Computed values

CsKAcBiTe4 (P2/m) | revPBE0 | excess enthalpy over a mechanical mixture of P2/m K2AcBiTe4 and P2/m Cs2AcBiTe4 20.59 meV per atom
Y2VIrRh2 (C2/m, no. 12) | DFT-r2SCAN | average distance from Ir to its 12 nearest neighbors 2.897 Å | average distance from Rh to its 12 nearest neighbors 2.898 Å
TiTaGe (I4/mmm, no. 139) | AM05 | DOS near E_F (about ±0.4 eV) 0.633 states/eV per atom
trirutile-type nickel tantalate, (001)-oriented surface, film thickness 18.0 Å | DFT-PBEsol | CBM depth below vacuum 5.9 eV
titanium(III) oxide chloride (Pmmn, no. 59), atomically thin sheet, 2 monolayers | r2SCAN+D3(BJ) | work function φ 5.1 eV
MnHfSb2 (P-3m1), (10-10) surface, 13.7 Å film | DFT-HSE06 | DOS near E_F (about ±0.2 eV) 0.304 states/eV per atom | spin polarization near the Fermi level 15.49 % | largest local spin magnetic moment μ_spin 4.282 μ_B
AlBN2 (P3m1) | PBE0 | calculated maximum gap around the Fermi energy 6.339 eV | calculated highest occupied to lowest unoccupied eigenvalue gap 6.339 eV
Ba2Ti2O5 (P4/mmm, no. 123), neutral Ba_Ti center, 36 atoms/cell | r2SCAN+SOC | DOS near E_F (about ±0.4 eV) 0.325 states/eV per atom
HfSTe, atomically thin sheet | HISS (remark: doubtful) | calculated maximum gap around the Fermi energy 0.376 eV | calculated highest occupied to lowest unoccupied eigenvalue gap 0.376 eV
Hf5Co2Sb (Fmmm), Mo substituting for Hf (3-fold site), 1 in 20 | DFT-HSE06 | DOS near E_F (about ±0.4 eV) 0.625 states/eV per atom
Pt5NiGeSi2 (Amm2) | BEEF-vdW | DOS near E_F (about ±0.2 eV) 0.235 states/eV per atom
ZnReF6 (R-3, no. 148), Al_Zn center, 1 out of 4 | DFT-r2SCAN (remark: doubtful) | substitutional energy -2.3 eV
LaPdIn4 (Cmcm, no. 63), (110)-oriented surface, film thickness 13.2 Å | DFT-HSE06 (remark: doubtful: it includes the strain energy of another functional's geometry) | γ_surf 0.9 J/m^2
U2IrC2 (I4/mmm, no. 139) | DFT-PBEsol | unit-cell parameter a 3.438 Å | unit cell dimension c 12.29 Å [measured: a = 3.48, c = 12.482 Å (diffraction)]
diiron silicide (P-3m1, no. 164), Ir_Fe center (next to 2 Fe and 6 Si), 1 out of 24 | DFT-PBEsol | substitutional energy 0.2 eV
MgPtCuIn (F-43m), (110) surface, 11.2 Å film | DFT-PBEsol | calculated energy gap 0.0 eV
Pt3Cu (P4/mmm), (110) surface, 7.7 Å film | DFT-HSE06 | work function φ 5.4 eV
pentatantalum trisilicide (Fmmm, no. 69) | rev-vdW-DF2 | DOS near E_F (about ±0.4 eV) 0.371 states/eV per atom
Sr2InSbO6 (C2/m, no. 12), neutral V_Sr center, relative to the pure elements, supercell of 30 atoms | MACE-MPA-0+D3(BJ) (machine-learned potential) | formation enthalpy 8.9 eV
Zn4SSe3 (Cm, no. 8) | DFT-HSE06 | calculated maximum gap around the Fermi energy 2.458 eV | calculated highest occupied to lowest unoccupied eigenvalue gap 2.458 eV
Ba3InO (Pm-3m, no. 221) | HISS | DOS near E_F (about ±0.4 eV) 0.686 states/eV per atom
rock-salt indium monoarsenide, Hg_In center, 1 out of 16 | HSE03 (remark: doubtful: this method may have relaxed the cell to another structure than the given one) | DOS near E_F (about ±0.4 eV) 0.436 states/eV per atom
lanthanum lutetium oxide (P6_3/mmc, no. 194), (11-20)-oriented surface, film thickness 5.7 Å | DFT-PBEsol | CBM depth below vacuum 1.7 eV
Cs2RbOCl (Cmcm, no. 63), N_O center, 1 out of 6 | HISS | calculated maximum gap around the Fermi energy 1.826 eV | calculated highest occupied to lowest unoccupied eigenvalue gap 1.826 eV | total spin magnetic moment of the cell 1 μ_B | largest local spin magnetic moment μ_spin 0.934 μ_B